Calculated properties

According to LAK, ScFeO$_{3}$ (#38) (remark: not the ground state) has a largest single-site spin moment (m$_{max}$) of 4.120 Bohr magnetons. When ScFeO3 (R3c) is measured, the ordered moment is 3.71 μB (for Fe, 5 K, neutron powder diffraction).